Simulation summary

[PBEsol] Ge2SeTe (Cm), (010) surface, 10.1 Å film: VBM depth below vacuum = 4.7 eV
[PBEsol] Al5As7Ga2 (P1), silicon at the gallium position (Si_Ga), 1 in 4: calculated width of the largest electronic gap close to EF = 1.299 eV, calculated E_gap (HOMO-LUMO) = 0.000 eV
[WC] AlMnNiPd(110) (P4mm), 8.3 Å film: magnetization M = 1.1 Bohr magnetons per atom
[r2SCAN+SOC] elemental silver(111), 11.7 Å film: density of states N(E) averaged over approximately EF ± 0.2 eV = 0.272 states/eV per atom
[r²SCAN] potassium tetraselenoantimonate (R3c): harmonic mean of the directional hole effective masses = 1.313 m0
[HSE06@PBE] WMoO6 (Pm), sheet, 2 layers: calculated energy band gap = 2.3 eV
[PBE+D3(BJ)] Al3Cu2 (R-3m): density of states N(E) averaged over approximately EF ± 0.4 eV = 0.325 states/eV per atom
[rSCAN] niobium(IV) oxide (I41/a), neutral niobium vacancy (V_Nb), 24-atom cell, O-rich (remark: doubtful: it includes the strain energy of another functional's geometry): ΔEf = -5.6 eV
[HSE06@PBE] wurtzite gallium(III) phosphide(10-10) (P63mc), 9.9 Å film: calculated energy band gap = 2.1 eV; vs measured: GaP (P63mc): band gap 2.19 eV (nanostructure, film, 10 K, photoluminescence excitation)
[PBEsol] PtSSe, nitrogen at the sulfur position (N_S) in a sheet, 1 in 12: lattice parameter along the a axis = 3.594 Å, separation of the outermost nuclei along the surface normal = 2.658 Å, avg. dopant–NN distance (3 neighbors) = 2.094 Å, relative change in area per atom = -1.099 %
[rev-vdW-DF2] Fe2SSe (P4mm): lattice parameter along the a axis = 3.614 Å, length of lattice vector c = 5.205 Å, crystallographic density Dx = 5.440 g cm⁻³, average nearest-neighbor distance = 2.194 Å, mean interlayer distance = 5.205 Å
[r²SCAN] LiAlO2 (P41212), neutral Al interstitial, 32-atom cell: total magnetization of the cell = 1 μ_B, highest spin magnetic moment among all atomic sites = 0.055 μ_B
[PBEsol] zinc(II) oxide(10-10), 5.6 Å film: surface energy = 0.9 J/m^2
[HSE06@PBE] SrSnMoO6 (P312), (11-20) surface, 5.3 Å film: CBM depth below vacuum = 4.9 eV
[PBE] Al5N3As2 (I-4m2) (remark: doubtful): density of states N(E) averaged over approximately EF ± 0.2 eV = 0.047 states/eV per atom
[PBE] Mg2SnPCl3 (P4/mmm): lattice parameter along the a axis = 5.446 Å, length of lattice vector c = 5.599 Å
[vdW-DF-cx] Pt3Se4Te2 (P3m1), sheet, 2 layers: density of states N(E) averaged over approximately EF ± 0.2 eV = 0.302 states/eV per atom
[r²SCAN] MnPtSSe3, isolated sheet: highest spin magnetic moment among all atomic sites = 3.231 μ_B
[PBE] CdS4TeZn4 (R3m), gallium at the zinc position (Ga_Zn) (site 3 of 4), 8.33% Ga: lattice parameter along the a axis = 4.018 Å, length of lattice vector c = 50.02 Å, avg. dopant–NN distance (4 neighbors) = 2.463 Å, per-atom volume change ΔV/V0 = 1.699 %
[PBEsol] sinoite (disilicon dinitride oxide) (remark: doubtful: it includes the strain energy of another functional's geometry): ΔHf = -1.8 eV per atom; vs measured: formation enthalpy -887.5 kJ/mol (sinoite, 298.15 K)
[PBEsol] N3TaTiV (C2): V/N = 9 Å³ per atom
[PBE] Sr2CuO2Br2 (I4/mmm), (100) surface, 4.0 Å film: density of states N(E) averaged over approximately EF ± 0.2 eV = 0.240 states/eV per atom
[PET-OMat-S (machine-learned potential)] GeSi3Zr2 (C2): V/N = 17 Å³ per atom
[PBEsol] GeNiPdSi(100) (Pmn21), 6.8 Å film: surface energy = 1.6 J/m^2